According to r2SCAN, CsCuCl2 (Cmcm) has a formation enthalpy of -1.41 eV per atom.

At the PBEsol level, Au₃CuSn₂ (Immm) (remark: doubtful: it relaxed to a cell whose proportions differ from the given one's by over 8%) shows a formation enthalpy of -0.12 eV per atom.

Measurements on RuGa (Pm-3m) find a formation enthalpy of -70.8 kJ/mol (give or take 0.024, by direct synthesis calorimetry). According to LDA, CsCl-type RuGa has a formation enthalpy of -0.32 eV per atom.

Measurements on NiSi (Pnma) find a formation enthalpy of -89.6 kJ/mol, or -0.464 eV/atom (298 K). According to LDA, orthorhombic nickel monosilicide (Pnma) has a formation enthalpy of -0.55 eV per atom.

Experiment gives MgCu2 (Fd-3m) a formation enthalpy of -35 kJ/mol, or -0.12 eV per atom (by solution calorimetry in liquid aluminium). According to SevenNet-0 (machine-learned potential), MgCu₂ (Fd-3m) has a formation enthalpy of -0.15 eV per atom.

According to PBE, SnCSiO₆ (P2) has a formation enthalpy of -1.60 eV per atom.

According to PBEsol, Y₂InGaN₄ (R3m) has a formation enthalpy of -0.85 eV per atom.

At the RPBE level, HfTiVN₃ (C2/c) (remark: doubtful: it includes the strain energy of another functional's geometry) shows a formation enthalpy of -1.48 eV per atom.

According to PBE, ordered Mg₀.₅Zn₀.₅O (P4/mmm) has a formation enthalpy of -2.02 eV per atom.

At the SevenNet-l3i5 (machine-learned potential) level, ordered Mg₀.₃₇₅Zn₀.₆₂₅O (Pm) (Pm configuration, 42% heteroatomic pairs) shows a formation enthalpy of -1.89 eV per atom.

According to PBEsol, TiNi6Ge3Si3 (P-6m2) has a formation enthalpy of -0.49 eV per atom.

At the PBE+D3 level, Na3AlCSe (Ima2) (remark: doubtful: it includes the strain energy of another functional's geometry) shows a formation enthalpy of -0.24 eV per atom.

At the PBE level, Ba₂LaTaO₆ (R-3) shows a formation enthalpy of -3.10 eV per atom.

At the PBE level, GeSiCSn (P3m1) (remark: doubtful: it includes the strain energy of another functional's geometry) shows a formation enthalpy of 0.43 eV per atom.

At the r2SCAN level, ScLaAl₂O₆ (P-3m1) shows a formation enthalpy of -3.36 eV per atom.

According to r2SCAN+D4, ordered AlSe₀.₇₅S₀.₂₅ (P3m1) has a formation enthalpy of -0.87 eV per atom.

According to PBEsol, ordered Cd₃P₀.₅As₁.₅ (R-3m) has a formation enthalpy of 0.13 eV per atom.

At the WC level, Hg₆SeSTe₄ (C222) (remark: doubtful: it includes the strain energy of another functional's geometry) shows a formation enthalpy of -0.16 eV per atom.

According to LDA, ordered Si₀.₅Sn₀.₅ (Pm) has a formation enthalpy of 0.15 eV per atom.

At the PBEsol level, MgLu₂In (Fm-3m) shows a formation enthalpy of -0.28 eV per atom.

At the MACE-MPA-0 (machine-learned potential) level, SnZr₃Ge₄ (P-43m) shows a formation enthalpy of 0.29 eV per atom.

At the PBEsol level, BaCdC₂O₆ (R-3m) shows a formation enthalpy of -1.85 eV per atom.

According to PBEsol, HAlS₂ (Pnma) has a formation enthalpy of -0.75 eV per atom.

At the LDA level, Pb₂TiSnO₆ (Pmm2) (remark: doubtful: it includes the strain energy of another functional's geometry) shows a formation enthalpy of -2.05 eV per atom.

According to MACE-MPA-0 (machine-learned potential), HfZrTi₂O₈ (Pm) has a formation enthalpy of -3.36 eV per atom.

According to PBE, BaPbHf₂O₆ (P4/mmm) (remark: doubtful) has a formation enthalpy of -2.91 eV per atom.

At the optB88-vdW level, NbMo3Te8 (Pm) (remark: doubtful: it includes the strain energy of another functional's geometry) shows a formation enthalpy of -0.18 eV per atom.

At the PBEsol level, PtCu₅ (C2/m) (remark: doubtful: it includes the strain energy of another functional's geometry) shows a formation enthalpy of -0.05 eV per atom.

At the PBE level, TaCu (P63/mmc) shows a formation enthalpy of 0.61 eV per atom.

At the PBEsol level, La₂VAlO₆ (P4/mmm) shows a formation enthalpy of -3.22 eV per atom.

According to PBE, Mn₂FeSi₁₂ (P-1) has a formation enthalpy of -0.03 eV per atom.

According to PBEsol, LuCrAsS (P4/nmm) has a formation enthalpy of -0.85 eV per atom.